LAK run on AgAlSeS (I2₁2₁2₁) finished: electron effective mass = 0.23 m0
r2SCAN+rVV10 run on MgNb2 (P63/mmc) finished: DOS within ~0.2 eV of EF = 0.643 states/eV per atom
DFT (r2SCAN) run on Au₃In₂Sn (C2/m) finished: calculated VBM–CBM gap = 0.00 eV
DFT-PBE run on GeSi9 (R3m), -1% uniaxial strain along [1-100] finished: c-axis lattice parameter = 47.63 Å, theoretical density = 2.624 g/cm^3, average nearest-neighbor distance = 2.365 Å, shortest bond length from Ge to its first coordination sphere = 2.383 Å, distance from germanium to the furthest atom in its first coordination sphere = 2.422 Å, mean lateral strain ε_lat = 0.205 %
vdW-DF-C09 run on tetragonal barium metatitanate (P4mm), -3% uniaxial strain along [001] finished: strain-induced change in total energy = 5.825 meV/atom, longitudinal stress in uniaxial tension (+) or compression (−) = -5.740 GPa
DFT-PBE run on Cu2ZnSnSe4 (I-42m), at 4 GPa finished: calculated VBM–CBM gap = 0.00 eV [expt.: Cu2ZnSnSe4 (kesterite, I-4) at ambient pressure: band gap = 1.0 eV (approximate value)]
DFT (r2SCAN) run on cubic perovskite yttrium monoaluminate finished: directional harmonic mean hole mass ⟨1/mh*⟩⁻¹ = 0.756 m0, shear modulus (VRH average) = 154.4 GPa, Young's modulus E in the Hill approximation = 376.0 GPa, ΔE (vs. R3̄c phase) = 95.70 meV/atom, Poisson's ratio (Voigt–Reuss–Hill average) = 0.217
DFT (LDA) run on rock-salt AgF (Fm-3m) finished: volume per atom = 13.9 Å^3/atom [expt.: volume = 14.89 Å³/atom (diffraction)]